Computed values

Calculations on Ga3InN3Sb (Cm) with hybrid DFT (HSE06) yield a density of states within about 0.2 eV of the Fermi level of 0.353 states/eV per atom.
Calculations on Sc2O3 (P-3m1) with DFT (PBEsol) yield a static dielectric constant of 25.9. In experiments on Sc2O3 (bixbyite, Ia-3), the static permittivity is 14.
Calculations on intermetallic RuIn3 (P4_2/mnm) with hybrid DFT (HSE06) yield a theoretical band gap of 0.57 eV.
Calculations on the barium tin oxide Ba3Sn2O7 (Cmmm) (-2.4% biaxial strain in the (100) plane) with rigid-ion Morse (force field) (remark: doubtful: it relaxed to a cell whose proportions differ from the given one's by over 8%) yield an energy relative to the unstrained cell of 10.64 meV/atom and a mean in-plane stress, positive in tension of -5.069 GPa.
Calculations on intermetallic TaV2Cr4Mo (Pmmm) with MACE-MPA-0 (machine-learned potential) (remark: without LO-TO splitting) yield a highest zone-center phonon frequency of 281 cm⁻¹.
Calculations on As2Ga2S3Te3 (R3m) (on the lattice of Sb2Ga2S3Te3) with hybrid DFT (HSE06) yield a theoretical smallest direct gap of 0.560 eV.
With MACE-MPA-0 (machine-learned potential), we obtain for HfSnSi4CGe5 (R3) (remark: doubtful: it relaxed to a cell whose proportions differ from the given one's by over 8%) a formation energy of 0.26 eV per atom.
Calculations on the thallium silver rhodium chloride Tl2AgRhCl6 (Fm-3m) with hybrid DFT (HSE06) yield a volume of 25.5 Å³ per atom.
With HSE06+D3, we obtain for NbS3-I (P-1) a theoretical band gap of 1.17 eV. In the lab, NbS3 (P-1) shows a band gap of 1.0 eV (photoconduction edge).
With DFT (r2SCAN), we obtain for LaHg2Cd (Fm-3m) a longitudinal speed of sound in a polycrystal of 2.832 km/s, a transverse speed of sound in a polycrystal of 1.267 km/s and an elastic Debye temperature of 145.1 K.
With r2SCAN+D3(BJ), we obtain for SiAs (R3m) (on the lattice of SiP) a theoretical smallest direct gap of 2.511 eV. Experiment gives unstrained SiAs (C2/m) a band gap of 1.45 eV (powder, diffuse reflectance).
With DFT (PBEsol), we obtain for intermetallic Ru4CuAl3 (R-3m) a formation energy of -0.35 eV per atom.
Calculations on NpGa3 (P4/mmm) (+1.5% uniaxial strain along [110]) with DFT (PBEsol) (remark: not the ground state) yield a lattice constant a of 4.209 Å, a lattice constant c of 4.195 Å, a density of 9.971 g/cm³, a mean distance to the nearest neighbour of 2.951 Å, a shortest distance from Np to its first shell of neighbours of 2.951 Å and a longest distance from Np to its first shell of neighbours of 3.001 Å.
Calculations on the scandium iridium titanium silicide ScIrTiSi2 (C2/m) with DFT (r2SCAN) yield a density of 7.094 g/cm³, a mean distance to the nearest neighbour of 2.492 Å, a lattice constant a of 9.779 Å, a lattice constant b of 4.037 Å, a lattice constant c of 9.298 Å and a β of the conventional cell of 119.5 °.
Calculations on C6H18Cr2N12 (R-3) (+1.6% uniaxial strain along [1-100]) with r2SCAN+rVV10 (remark: doubtful) yield a hole mass (harmonic mean over directions) of 6.721 m_e.
With hybrid DFT (HSE06), we obtain for KRuBi2O6 (R3) a net magnetic moment of 0.30 μB per atom.
Calculations on MnSrSO6 (P312) with PBEsol+SOC yield a largest spin moment on one atom of 2.634 μB and a largest orbital moment on one atom, in size of 0.019 μB.
Calculations on the iron copper palladium telluride Fe2CuPdTe8 (C2/m) with PBEsol+DMFT yield a largest lasting moment of a d shell in the paramagnet of 0.627 μB, a largest instantaneous moment of a d shell of 1.726 μB and a mass enhancement of the quasiparticles of 1.433.
With DFT (r2SCAN), we obtain for intermetallic V2FeIr3 (Cmmm) (remark: doubtful) a longitudinal speed of sound in a polycrystal of 5.485 km/s, a transverse speed of sound in a polycrystal of 3.088 km/s and an elastic Debye temperature of 429.5 K.
With TASK, we obtain for the strontium nickel tantalum oxide Sr2NiTaO6 (Fm-3m) a reflectance at 589 nm of 6.484 %, a refractive index at 589 nm of 1.634, an extinction coefficient at 589 nm of 0.226, a refractive index at 193 nm of 2.206 and an extinction coefficient at 193 nm of 1.228.
Calculations on dhcp Al (P6_3/mmc) with DFT (r2SCAN) yield a lowest optical phonon at the zone centre (negative if imaginary) of 96.43 cm⁻¹.
Calculations on the tantalum titanium germanide Ta2TiGe (Cmcm) with DFT (r2SCAN) yield a density of 12.08 g/cm³, a mean distance to the nearest neighbour of 2.736 Å, a lattice constant a of 6.031 Å, a lattice constant b of 9.444 Å, a lattice constant c of 4.655 Å and a mean distance from the Ta site to its 12 nearest neighbours of 2.881 Å.
Calculations on the scandium gallium aluminum nitride ScGaAl2N4 (Cmmm) (at 6 GPa) with DFT (PBEsol) yield a theoretical band gap of 2.06 eV.
With r2SCAN+rVV10, we obtain for the titanium manganese selenide TiMn2Se6 (P-3m1) a volume of 21.5 Å³ per atom.